Simulation summary

CuCsS₆ (P1̄, no. 2) | DFT-PBE (remark: it relaxed far from the starting structure) | volume 29.2 Å³/atom; vs observed: volume 25.24 Å³/atom (diffraction)
La2O2Te (I4/mmm) | MS2 | volume 22.0 Å³/atom; vs observed: volume 22.26 Å³/atom (diffraction)
D023 Al₃Hf (I4/mmm, no. 139) | MS2 | volume 16.8 Å³/atom
AlB2-type YB₂ (P6/mmm, no. 191) | PET-MAD (a learned potential that was trained on r²SCAN), at its own relaxed structure and not DFT's | volume 12.2 Å³/atom; vs observed: volume 12.12 Å³/atom (diffraction)
delta-NaAsSe₂ | DFT-HSE06 | volume 27.6 Å³/atom; vs observed: volume 26.13 Å³/atom (diffraction)
Li₂MoO₆Te (P2₁/c, no. 14) | optB88-vdW | volume 12.3 Å³/atom; vs observed: volume 12.17 Å³/atom (293 K, diffraction)
CaTi2O4-type Cr₂MgO₄ | HSEsol | volume 9.1 Å³/atom; vs observed: Cr2MgO4 (Fd-3m): volume 10.33 Å³/atom (diffraction)
NiLa₃ (Pnma, no. 62) | DFT-r2SCAN | volume 30.6 Å³/atom
Tl₃AsSe₃ (R3m, no. 160) | DFT (LDA) | volume 26.4 Å³/atom; vs observed: volume 28.50 Å³/atom (diffraction)
Rb₃Sb₂Br₉ (P3̄m1, no. 164) | r²SCANh | volume 37.1 Å³/atom; vs observed: volume 37.89 Å³/atom (diffraction)
sursassite Mn₂Al₃Si₃O₁₄H₃ | HSEsol | volume 8.9 Å³/atom; vs observed: volume 9.33 Å³/atom (diffraction)
orthorhombic PtGe | DFT-PBE | volume 16.9 Å³/atom; vs observed: volume 16.08 Å³/atom (diffraction)
scheelite YLiF₄ | revPBE | volume 12.8 Å³/atom; vs observed: volume 11.93 Å³/atom (diffraction)
delta-Er2S3 (P21/m) | SCAN | volume 22.8 Å³/atom; vs observed: volume 22.95 Å³/atom (diffraction)
CaC2-type LuC₂ (I4/mmm, no. 139) | DFT-r2SCAN | volume 12.7 Å³/atom
tetragonal Na₃PS₄ | optB88-vdW | volume 21.2 Å³/atom; vs observed: volume 21.44 Å³/atom (300 K, diffraction)